First-principles data

Formula; Space group; Case; Method; Remark; Result; observed
ordered Hg₀.₅Cd₀.₅Te₀.₅Se₀.₅; R3m; -; r2SCAN+rVV10; -; "density 6.83 g/cm3; E_compound − E_competing phases 41 meV atom⁻¹; cohesive energy 2.22 eV/atom"; -
TmNi2Ge2; I4/mmm; (001) surface; RPBE; -; RPBE molecular adsorption energy of CO₂ -1.40 eV; -
Rh2 Sn1 U1; I4/mmm; -; r2SCAN; -; "density 12.47 g/cm3; E_compound − E_competing phases 107 meV atom⁻¹; cohesive energy 5.47 eV/atom; total DOS at the Fermi energy 1.06 per eV per atom"; -
Ca1 Ga8 Ni4; I4/mmm; -; r2SCAN; -; average volume per atom 14.2 Å3/atom; -
RbScW2O8; P-3m1; neutral O vacancy; r2SCAN with the RPA's correction; -; formation energy of a neutral O vacancy including the random phase approximation correction 4.77 eV; -
Tl24Mg3BeCl32; Pm-3m; -; HSEsol; -; average volume per atom 32.6 Å3/atom; -
Hg3 In2 Se6 (112̄0); R3; -; r2SCAN+rVV10; -; E_surf 0.36 J/m^2; -
Cu1 Mg1 Zr2 (001); P4mm; -; r2SCAN; -; r²SCAN adsorption energy of F -2.285 eV; -
CuHg2GaS4; I-4; -; the study of doping limits (r2SCAN, against HSE06's band edges); -; "n-type dopability limit below the conduction-band minimum (CBM) -0.09 eV; p-type pinning level E_pin − E_VBM 0.25 eV"; -
Li24Mn3SnCl32; I4/mmm; -; r2SCAN+U; -; average volume per atom 18.5 Å3/atom; -
Ca1 N2 Ta1; R3̄m; compare: mixture; LDA; -; "LDA equilibrium volume 11.51 Å3/atom; formation energy in the local density approximation -1.630 eV/atom"; formation enthalpy -643.7 kJ/mol (powder, high-temperature oxide melt drop solution calorimetry)
S1 Sb2 Se2 (201); Pnma; -; r2SCAN+rVV10; -; E_surf 0.27 J/m^2; -
bcc chromium (411); -; -; r2SCAN; -; work function 3.69 eV; Cr (Im-3m): work function 4.45 eV (mean of literature values, surface cleanliness less certain)
ordered Sc₀.₂₅Al₀.₇₅N; Cm; -; r2SCAN; -; magnetic moment 0.00 μB/atom; -
Ba1 Sm2 Te4; Pnma; -; r2SCAN+rVV10; -; "shear modulus of elasticity 20 GPa; elastic modulus 52 GPa"; -
As1 Rh3 Se7; R3; -; r2SCAN+rVV10; -; formation enthalpy -0.53 eV/atom; -
titanium trisulfide; P2₁/m; -; r2SCAN+rVV10; -; "calculated monolayer E_g,dir − E_g 0.00 eV; ionisation energy of a free-standing layer 5.59 eV; ΔE_vac across an isolated layer 0.00 eV; calculated band gap shift of the free-standing single layer relative to the bulk 0.03 eV; isolated-layer net areal moment density m/A 0 μB per nm²"; -
VO(PO4); P4/nmm; (001) surface; r2SCAN; -; ionization energy 7.93 eV; -
Mn4 O15 Sr7; P2₁/c; -; r2SCAN; -; average volume per atom 13.0 Å3/atom; -
As7 F48 N8 O16 Rh1; P1̄; -; HSE06; -; calculated E_gap 2.24 eV; -
F13 O1 P1 Sb2; P2₁/c; -; r2SCAN+rVV10; -; magnetic moment 0.00 μB/atom; -
Ir1 O4 Ta1 (211); I4₁md; -; r2SCAN; may be polar; E_surf 1.70 J/m^2; -
Co1 Ga2 Hf6; P6̄2m; -; r2SCAN; the magnetic order is undecided; magnetic moment 0.04 μB/atom; -
Cr7 Se8 (111̄); C2/m; -; r2SCAN; -; E_surf 0.52 J/m^2; -